First-principles data

According to r2SCAN+rVV10, K3Ce2ZrSe6 (space group C2/m) has a hole effective mass along b of 2.3 m0, a mh* at 9° from [101] of 9.8 m0 and a mh* at 13° from [10−1] of 29 m0.

According to DFT (r2SCAN), BaInF5 (space group Immm) has a volume of 20.2 Å3/atom.

At the r2SCAN+rVV10 level, rhombohedral Sb10Se3 (space group No. 166) shows a DOS at EF with SOC of 0.07 per eV per atom.

According to DFT (r2SCAN), cubic sodium hafnium phosphide (Na8HfP4) (space group No. 227) has a number of 5d electrons per hafnium atom in filled states of 3.1, a number of 3p electrons per phosphorus atom in filled states of 4.5 and a mean energy of the filled phosphorus 3p states measured from the valence band edge of -1.14 eV.

At the r2SCAN shifted to the HSE06 gap level, rock-salt silver bromide shows a n(0) of 2.24, an ε_inf of 5.01, a refractive index at 589 nm of 2.34, a direct absorption edge (α = 1 μm⁻¹) of 3.78 eV, a theoretical excess of the optical onset over the energy gap of 1.75 eV and a direct absorption edge (α = 10 μm⁻¹) of 3.88 eV. In experiments on it, the refractive index is 2.253 (at 589.3 nm) and the electronic permittivity is 4.62 (298 K).

At the hybrid DFT (HSE06) level, monoclinic potassium uranium sulfide (K3US4) (space group No. 13) shows a theoretical energy band gap of 2.66 eV.

According to r2SCAN+U, monoclinic gallium vanadium oxide (Ga2V3O8) (space group No. 15) has a number of 2p electrons per oxygen atom in filled states of 5.0 and a mean energy of the filled oxygen 2p states measured from the valence band edge of -4.50 eV.

According to r2SCAN+U, triclinic NiO8P2Te (space group No. 2) has an electron density-of-states effective mass of 16 m0, a 300 K effective density of conduction-band states NC of 1.6e+21 cm^-3, a separation between the lowest conduction band and the next one of the same spin of 0.20 eV, an effective hole mass of 3.1 m0, a density-of-states mass md* for holes of 3.0 m0 and a VB effective density of states at room temperature of 1.3e+20 cm^-3.

According to DFT (r2SCAN), tetragonal Ni-Pd-Cu compound NiPd4Cu4 (space group No. 139) has a fractional change in magnetic moment per fractional change in volume of 1.85 and a bulk modulus of 172 GPa.

At the DFT (r2SCAN) level, trigonal CEr2N2O2 (space group No. 164) shows a G-modulus of 29.2 GPa, a Young's modulus of elasticity of 82.0 GPa, a Poisson ratio of 0.40, a density of 7.19 g/cm3, a bulk modulus of 139 GPa and a universal anisotropy index A^U of 5.9.

According to DFT (r2SCAN), hexagonal Sc-Al compound Sc2Al (space group No. 194) has a magnetisation μ0M of 0.14 T and a DOS spin polarization at EF of 54 %.

At the r2SCAN+rVV10 level, SrLaAgTe3 (space group Cmcm) (remark: elastically unstable) shows an elastic modulus c11 of 77.5 GPa, an elastic modulus c12 of 28.8 GPa, an elastic modulus c13 of 18.8 GPa, an elastic modulus c22 of 57.2 GPa, an elastic modulus c23 of 25.2 GPa and an elastic modulus c33 of 63.6 GPa.

At the DFT (r2SCAN) level, trigonal Hf-Zr-Ta-Fe compound Hf2ZrTaFe8 (space group No. 156) shows a mean Bader charge on hafnium atoms of 1.32 e, a mean Bader charge on zirconium atoms of 1.41 e, a mean Bader charge on tantalum atoms of 0.62 e and a mean Bader charge on iron atoms of -0.58 e.

At the DFT (r2SCAN) level, CsLiN2H4S2O6 (space group P-1) shows an elastic modulus c11 of 47.8 GPa, an elastic modulus c12 of 16.8 GPa, an elastic modulus c13 of 15.9 GPa, an elastic modulus c22 of 36.1 GPa, an elastic modulus c23 of 10.7 GPa and an elastic modulus c33 of 26.3 GPa.

According to DFT (r2SCAN), Pd4CuIn (space group C2/m) has a magnitude of the In quadrupole coupling constant of 64.2 MHz and a maximum indium nuclear quadrupole resonance (NQR) frequency of 10.4 MHz.

According to r2SCAN+rVV10, Sb3As2 (space group R-3m) has a G-modulus of 34.0 GPa, a Young's modulus of elasticity of 88.2 GPa, a Poisson ratio of 0.30, a density of 6.84 g/cm3, a bulk modulus of 73.0 GPa and a universal anisotropy index A^U of 2.0.